Computed values

PBEsol predicts that the (110) surface of RbHgF2Br (space group P21/m) (3.9 Å film) has a surface energy of 0.11 J/m².
SCAN+rVV10 predicts that an O_N center (next to 3 Ta and 3 V) in VNbTa2N4 (space group P-6m2) (substituted fraction x = 1/16) (remark: doubtful: it includes the strain energy of another functional's geometry) has a substitution energy of -1.14 eV.
BEEF-vdW gives the (110) surface of Nb3Rh (space group Fm-3m) (6.8 Å film) a density of states within about 0.2 eV of the Fermi level of 1.136 states/eV per atom.
MACE-MPA-0 (machine-learned potential) gives ordered BaSe0.6S0.2Te0.2 (space group Imm2) a volume of 37.8 Å³ per atom.
HSE06 gives a neutral V_O center (site 4 of 4) in SnFe2Ba3O9 (space group P4/mmm) (30-site supercell) a density of states within about 0.4 eV of the Fermi level of 0.002 states/eV per atom, a net spin moment of the cell of 18 μB and a largest spin moment on one atom of 4.048 μB.
r2SCAN gives Pd substituting for Cu (next to 8 Al, 5 Cu and 1 Ir) in IrCo4Cu3Al8 (space group Pmm2) (1 in 6) a density of states within about 0.4 eV of the Fermi level of 0.296 states/eV per atom, a spin polarisation near the Fermi level of 9.85 %, a net spin moment of the cell of 5.03 μB and a largest spin moment on one atom of 1.014 μB.
r2SCAN gives a neutral O interstitial in TaPt2S3Se3 (space group P3m1) (36-atom cell, from the pure elements) (remark: doubtful: it includes the strain energy of another functional's geometry) a defect formation energy of -0.78 eV.
r²SCAN0 gives fergusonite yttrium niobate (space group C2/c) a calculated widest gap near the Fermi level of 6.384 eV and a calculated gap between filled and empty levels of 6.384 eV. In experiments on it, the band gap is 4.1 eV (powder, absorption edge and luminescence excitation).
PBEsol predicts that a neutral Al_In center in AlInNSb (space group P3m1) (36-atom supercell, elemental reference states) has a defect formation energy of -1.09 eV.
HSE06 predicts that a Zr_Al center in fluorite-type purple plague (substituted fraction x = 1/32) (remark: doubtful) has a substitution energy of 0.42 eV.
MVS gives GaPd2U (space group Pnma) a density of states within about 0.4 eV of the Fermi level of 0.710 states/eV per atom, a spin polarisation near the Fermi level of 39.04 % and a largest spin moment on one atom of 2.736 μB.
r²SCAN+rVV10 predicts that an In_Ge center in Hf2Ge (space group I4/mcm) (substituted fraction x = 1/8) (remark: doubtful: it includes the strain energy of another functional's geometry) has a substitution energy of 2.02 eV.
PBEsol predicts that a (0001)-oriented Bi2AuPd3Sb6 surface (space group R-3) (11.1 Å thin film) has a work function of 4.20 eV.
optB88-vdW predicts that a neutral V_As center in Sc8As3Te4S (space group R-3m) (32-site supercell) has a density of states within about 0.4 eV of the Fermi level of 0.582 states/eV per atom.
LDA gives Sn2SiGeS4Se4 (space group P1) (remark: doubtful: the gap is so narrow that the bands may be inverted) a hole mass (harmonic mean over directions) of 0.524 m_e.
r2SCAN gives AuCu2Ba4 (space group C2/m) a bulk modulus of 19 GPa.